Simulation summary

Crystal; Symmetry; Functional; Unit-cell parameter a [Å]; c-axis lattice parameter [Å]; Density [g/cm^3]; avg. NN distance rNN [Å]; experiment
BiCuSeO; No. 129; DFT (LDA); 3.865; 8.827; 9.256; 2.383; a = 3.929, c = 8.929 Å (powder XRD), density 8.9 g/cm³ (298 K, theoretical density from cell)